{"compound": "LiCrVO3", "space_group": "C2", "system": "transition: Néel", "method": "r2SCAN+U fit to orders", "Curie-Weiss temperature by the fit to orders [K]": -980}
{"compound": "KFeF5", "space_group": "P4/mmm", "system": "transition: Néel", "method": "r2SCAN+U fit to orders", "Curie-Weiss temperature by the fit to orders [K]": -404, "magnon bandwidth by the fit to orders [meV]": 49, "magnon speed by the fit to orders [km/s]": 28.6}
{"compound": "KFeO2", "space_group": "Pna21", "system": "transition: Néel", "method": "r2SCAN+U+rVV10 fit to orders", "Curie-Weiss temperature by the fit to orders [K]": -1330, "magnon bandwidth by the fit to orders [meV]": 131, "magnon speed by the fit to orders [km/s]": 39.6}
{"compound": "Fe2S3", "space_group": "R-3c", "system": "transition: Néel", "method": "r2SCAN fit to orders", "Curie-Weiss temperature by the fit to orders [K]": -1716, "magnon bandwidth by the fit to orders [meV]": 299, "magnon speed by the fit to orders [km/s]": 103.7}
{"compound": "GdZnPO", "space_group": "R-3m", "system": "transition: Néel", "method": "r2SCAN fit to orders", "Curie-Weiss temperature by the fit to orders [K]": -28, "lab value": "Curie-Weiss temperature -12 K (give or take 1, from the magnetic susceptibility, on a single crystal)"}
{"compound": "VO", "space_group": "Cmcm", "system": "transition: Néel", "method": "r2SCAN+U fit to orders", "Curie-Weiss temperature by the fit to orders [K]": -2462, "magnon bandwidth by the fit to orders [meV]": 315, "magnon speed by the fit to orders [km/s]": 79.9}
{"compound": "KVF3", "space_group": "P63/mmc", "system": "transition: Néel", "method": "r2SCAN+U fit to orders", "Curie-Weiss temperature by the fit to orders [K]": -506, "magnon bandwidth by the fit to orders [meV]": 64, "magnon speed by the fit to orders [km/s]": 24.1, "lab value": "KVF3 (cubic perovskite, Pm-3m): Curie-Weiss temperature -220 K (magnetic susceptibility)"}
{"compound": "Mn2F5", "space_group": "C2/c", "system": "transition: Curie", "method": "r2SCAN+U+rVV10 fit to orders", "Curie-Weiss temperature by the fit to orders [K]": 247, "lab value": "Mn2F5 (phase not stated): Curie-Weiss temperature -45 K (magnetic susceptibility)"}
{"compound": "Nb2V2O7F5", "space_group": "P1", "system": "transition: Curie", "method": "PBE+U fit to orders", "Curie-Weiss temperature by the fit to orders [K]": -1}
{"compound": "Mg2MnPBr3", "space_group": "P3m1", "system": "transition: Néel", "method": "r2SCAN+rVV10 fit to orders", "Curie-Weiss temperature by the fit to orders [K]": -2597}
{"compound": "Ni3Se2S", "space_group": "P63/mmc", "system": "transition: Néel", "method": "r2SCAN fit to orders", "Curie-Weiss temperature by the fit to orders [K]": -860}
{"compound": "Cr4Sb3AsO16", "space_group": "Fmmm", "system": "transition: Néel", "method": "r2SCAN+U fit to orders", "Curie-Weiss temperature by the fit to orders [K]": -35}
{"compound": "Cr2F5", "space_group": "C2/c", "system": "transition: Néel", "method": "r2SCAN+U+rVV10 fit to orders", "Curie-Weiss temperature by the fit to orders [K]": -5, "lab value": "Curie-Weiss temperature -95 K (from the magnetic susceptibility)"}
{"compound": "RbCrCl3", "space_group": "Cmcm", "system": "transition: Néel", "method": "r2SCAN+U+rVV10 fit to orders", "Curie-Weiss temperature by the fit to orders [K]": -267}
{"compound": "gamma-Ti3O5", "space_group": "C2/c", "system": "transition: Curie", "method": "r2SCAN+U fit to orders", "Curie-Weiss temperature by the fit to orders [K]": 55}
{"compound": "alpha-quartz-type FePO4", "space_group": "P3121", "system": "transition: Néel", "method": "r2SCAN+U fit to orders", "Curie-Weiss temperature by the fit to orders [K]": -79, "lab value": "Curie-Weiss temperature -60 K (trigonal)"}
{"compound": "Ba2Co2O5", "space_group": "Cc", "system": "transition: Curie", "method": "r2SCAN+U fit to orders", "Curie-Weiss temperature by the fit to orders [K]": -766, "magnon bandwidth by the fit to orders [meV]": 90}
{"compound": "FeThI5Br", "space_group": "Cc", "system": "transition: Curie", "method": "r2SCAN+U fit to orders", "Curie-Weiss temperature by the fit to orders [K]": -2}
{"compound": "Cu2TcCl6", "space_group": "R-3", "system": "transition: Néel", "method": "r2SCAN+rVV10 fit to orders", "Curie-Weiss temperature by the fit to orders [K]": -107}
{"compound": "α-MnTe", "space_group": "P63/mmc", "system": "transition: Néel", "method": "r2SCAN+rVV10 fit to orders", "Curie-Weiss temperature by the fit to orders [K]": -802, "magnon bandwidth by the fit to orders [meV]": 63, "magnon speed by the fit to orders [km/s]": 31.0, "lab value": "Curie-Weiss temperature -690 K (hexagonal, polycrystal, magnetic susceptibility)"}
{"compound": "KNiCoF6", "space_group": "Cccm", "system": "transition: Néel", "method": "r2SCAN+U fit to orders", "Curie-Weiss temperature by the fit to orders [K]": -549, "magnon bandwidth by the fit to orders [meV]": 109, "magnon speed by the fit to orders [km/s]": 29.4}
{"compound": "RuVO2F6", "space_group": "P21", "system": "transition: Néel", "method": "r2SCAN+U fit to orders", "Curie-Weiss temperature by the fit to orders [K]": -875, "magnon bandwidth by the fit to orders [meV]": 200, "magnon speed by the fit to orders [km/s]": 72.8}
{"compound": "VPS3", "space_group": "Cmc21", "system": "transition: Néel", "method": "r2SCAN fit to orders", "Curie-Weiss temperature by the fit to orders [K]": -1169, "magnon bandwidth by the fit to orders [meV]": 173, "magnon speed by the fit to orders [km/s]": 69.3}
{"compound": "K2AgFeBr6", "space_group": "P21/c", "system": "transition: Néel", "method": "r2SCAN+rVV10 fit to orders", "Curie-Weiss temperature by the fit to orders [K]": -264, "magnon bandwidth by the fit to orders [meV]": 20, "magnon speed by the fit to orders [km/s]": 15.5}